Calculated properties

Calculations on barium calcium germanide (BaCaGe) (Pnma) with MPB, on r2SCAN with the gap of HSE06 yield a minimum wavelength for anomalous GVD in a waveguide of 2199 nm.
Calculations on monoclinic Cr3Se4 with r2SCAN+DMFT at 600 K with a fixed double counting, paramagnetic, with an assumed rate for phonons yield a ρ_DMFT(600 K) of 468 μΩ cm and a DMFT Seebeck coefficient at 600 K of -6.2 μV K⁻¹.
With the Boltzmann equation for a metal (on r2SCAN's electron-phonon coupling, with PBEsol's spin-orbit correction), we obtain for Ta2W3Re2 intermetallic (I4/mmm) (spin-orbit: if heavy) a ρph(300 K) of 25.15 μΩ cm, a lowest principal value of ρe-ph at room temperature from r2SCAN with any correction for spin-orbit interaction of 21.82 μΩ cm, a ratio of worst-direction to best-direction resistivity in r2SCAN, after any SOC correction of 1.66, a r2SCAN electron mean free path at room temperature, including any spin-orbit correction of 10.4 nm, an electron transport relaxation time τtr at room temperature (Drude model, r2SCAN, incl. any SOC correction) of 11.8 fs and a r2SCAN resistivity of a square wire of width 8 nm at room temperature, including any spin-orbit correction of 45.0 μΩ cm.
With r2SCAN, we obtain for the (11-2) face of scandium oxide (Sc5O) (C2/c) a γ_surf of 1.30 J/m^2.
Calculations on BeSnP2 (I-42d) (temperature: 300, mass of: Be, mass: 24.3) with Boltzmann equation in r2SCAN, with Be's mass set to 24.3 yield an orientation-averaged phonon thermal conductivity at room temperature from the Boltzmann transport equation using r²SCAN and a modified mass for one element of 24.93 W m-1 K-1, a maximum directional κL at room temperature from the r2SCAN phonon Boltzmann transport equation with one element's mass modified of 25.39 W m-1 K-1, a κ_lat along the lowest-conductivity axis (T = 300 K, BTE, r²SCAN, mass of one atomic species changed) of 24.01 W m-1 K-1, a κL,max/κL,min at room temperature (r²SCAN, BTE, mass of one element modified) of 1.06, a κ_lat (avg., isotopically pure, 300 K, r2SCAN-BTE, mass of one element modified) of 26.71 W m-1 K-1 and a mean relative phonon linewidth at room temperature (BTE, r2SCAN, one element's mass changed) of 0.42 %.
With r2SCAN, we obtain for Li4Sc2O5 (Cmmm) a density of 2.92 g cm⁻³, a ΔE vs. competing phases of 29 meV/atom and a cohesive energy of the solid of 5.46 eV atom⁻¹.
Calculations on the (211) face of Ta8Ir intermetallic (I4/mmm) with r2SCAN+rVV10 yield an electron work function of 4.22 eV.
With r2SCAN, we obtain for the (310) surface of Ta3Be2 (P4/mbm) a γ_surf of 2.98 J/m^2.
With G0W0 with spin-orbit coupling, we obtain for Au2GeO3 (P212121) a theoretical electronic band gap of 2.39 eV.
Calculations on tin hydride (SnH4) (C2/c) with HSE06 with spin-orbit coupling yield a spin splitting at the bottom of the conduction band with the HSE06 hybrid functional of 0.000 meV, an energy gap Eg from the HSE06 hybrid functional with spin–orbit interaction of 5.94 eV, a VBM spin splitting (HSE06) of 0.000 meV, a linear-in-k spin-splitting parameter of the valence band edge from HSE06 of 0.00 eV Å, a linear spin-splitting coefficient at the conduction band minimum (HSE06) of 0.00 eV Å and a difference between the minimum direct gap and the fundamental gap (HSE06+SOC) of 0.45 eV.
With phonons alone in r2SCAN, at 300 K, we obtain for thulium sulfide (Tm4S3) (Cmmm) a r2SCAN electron mean free path at room temperature, including any spin-orbit correction of 5.4 nm and a ρph(300 K) of 43.23 μΩ cm.
With r2SCAN, we obtain for pyrochlore Cd2Sb2O7 (331) (remark: may be polar) a γ_surf of 1.66 J/m^2.
With r2SCAN with the gap of HSE06, with independent particles, we obtain for SnGe2Si (I-42d) an optical constant k of the film at 365 nm of 2.38 and a film refractive index at 365 nm of 4.33.
Calculations on sodium tin fluoride (NaSnF5) (C2/c) with r2SCAN yield a volume per atom of 15.6 A^3/atom.
With PBEsol, we obtain for La7Rh5 (C2/m) a logarithmic average phonon frequency ω_log of 7.0 meV, a λL (clean limit) of 87 nm, a ξ_clean of 630 nm and a product λ⟨ω²⟩ of EPC constant and mean square phonon frequency of 39 meV².
Calculations on LaAu2Al3 (C2/m) with r2SCAN yield a theoretical electronic band gap of 0.00 eV.
Calculations on magnesium mercury telluride (MgHgTe2) (I-42d) with r2SCAN yield a density of 5.76 g cm⁻³, a ΔE vs. competing phases of 14 meV/atom and a cohesive energy of the solid of 2.29 eV atom⁻¹.
With r2SCAN+rVV10, we obtain for Hg7Sn intermetallic (P-6m2) a density of 12.85 g cm⁻³, a cohesive energy of the solid of 1.04 eV atom⁻¹ and a DOS at EF of 0.26 per eV per atom.
With strained cells' stresses (r2SCAN+rVV10), we obtain for AgGa2AsSe2 (I-4m2) a longitudinal modulus CL as entered in AMSET of 95 GPa.
With r2SCAN+rVV10, we obtain for alpha-PbO (P4/nmm) a theoretical electronic band gap of 1.49 eV. In experiments on PbO (P4/nmm), the band gap is 1.9 eV (tetragonal alpha-PbO, optical measurement).
With r2SCAN, we obtain for Li8SrAl4 (I4/mmm) a root mean square Fermi velocity of 6.55 10⁵ m/s, an unscreened plasma frequency along a of 3.88 eV, a plasma energy along the b direction of 3.88 eV and a plasma frequency along the c axis of 5.24 eV.
With r2SCAN, we obtain for Nb6MoRu (R-3m) (spin-orbit: if heavy) a lowest principal value of ρe-ph at room temperature from r2SCAN with any correction for spin-orbit interaction of 10.30 μΩ cm, a ratio of worst-direction to best-direction resistivity in r2SCAN, after any SOC correction of 1.03, a phonon-limited resistivity at 77 K from the Ziman formula (r2SCAN, including any spin-orbit correction) of 1.37 μΩ cm, a temperature coefficient of the phonon-limited resistivity at room temperature (r2SCAN, with any spin-orbit correction) of 0.371 % per K, an electron transport relaxation time τtr at room temperature (Drude model, r2SCAN, incl. any SOC correction) of 9.7 fs and a ħω_p (r²SCAN) of 6.91 eV.
With r2SCAN+rVV10, we obtain for magnesium mercury cadmium telluride (MgHg2Cd2Te5) (I-4m2) a volume per atom of 34.4 A^3/atom.
With r2SCAN, we obtain for MgSc2O4 (Fd-3m) a high-frequency dielectric constant of 3.71, a lowest zone-centre optical mode frequency of 132 cm^-1, a maximum zone-center phonon frequency with LO-TO splitting of 700 cm^-1, a mean polar phonon frequency of 342 cm^-1 and a smallest principal static dielectric constant of 13.9.